Computed values

When the (001) surface plane of polarite (Pd₂PbBi) is calculated with RPA, on RPBE's structures, the CO adsorption energy (RPA) is -0.52 eV.

When Sc2AlSi [Amm2] is calculated with r²SCAN+rVV10, the ΔEf is -0.7 eV atom⁻¹.

We ran r²SCANh on Ba12 Mn1 O48 Sr4 Ti15 [Cm, #8] and found that its ΔEf is -3.4 eV atom⁻¹.

We ran DFT (r2SCAN) on the (011) surface of Sc2Ge3 [Immm] and found that its molecular NH₃ adsorption energy (DFT, r2SCAN) is -1.03 eV.

When a chalcopyrite CGSe(110) slab is calculated with r²SCAN+rVV10, the ionization potential is 5.3 eV.

We ran r²SCAN+rVV10 on SrSiTeO6 [P312] and found that its theoretical density is 4.93 g cm⁻³, its energy above the lowest-energy combination of other phases is -4 meV/atom and its cohesive energy is 5.30 eV atom⁻¹.

We ran r²SCAN+rVV10 on the (010) surface of As4S5 [P21/m] and found that its surface formation energy is 0.2 J m⁻².

When c-trizirconium tetranitride is calculated with DFT (r2SCAN), the ΔEf is -1.7 eV atom⁻¹.

When skutterudite Sn₃Ir₂S₃ is calculated with hybrid DFT (HSE06), the calculated E_gap is 1.3 eV.

We ran DFT (r2SCAN) on Hf7VO16 [Fm-3m] and found that its theoretical density is 10.20 g cm⁻³, its energy above the lowest-energy combination of other phases is 142 meV/atom and its cohesive energy is 7.46 eV atom⁻¹.

When an Al3 Au1 Hf2(01-15) slab [R-3m, #166] is calculated with DFT (r2SCAN), the surface formation energy is 1.9 J m⁻².

When Cu8 Mg1 O16 Sr7 [C2/m, #12] is calculated with HSEsol, the theoretical density is 5.86 g cm⁻³ and the energy above the lowest-energy combination of other phases is 69 meV/atom.

We ran r²SCAN+rVV10 with independent particles and G0W0's gap on Br1 Re3 Se4 [P2₁/c, #14] (gap: G0W0, wavelength: 589, thickness: 500) and found that its polarization-dependent absorption edge shift is 0.04 eV, its linear absorption coefficient at a wavelength of 589 nm is 0.00 per μm, its photovoltaic efficiency limit for an absorber thickness of 500 nm is 14.6 % and its independent-particle electronic dielectric constant is 9.09.

We ran DFT (r2SCAN) on a Ge3 La3 Ru1(20-1) slab [C2/m, #12] and found that its workfunction is 2.2 eV.

We ran hybrid DFT (HSE06) on CrVO4-type indium orthophosphate [Cmcm, #63] and found that its volume per atom is 12 Å³ per atom. As measured, it has a volume of 11.75 Å³/atom (diffraction).

We ran hybrid DFT (HSE06) on AgMgVO4 [Pnma] and found that its calculated minimum direct energy gap is 4.00 eV, its theoretical density is 4.85 g cm⁻³ and its energy above the lowest-energy combination of other phases is 13 meV/atom.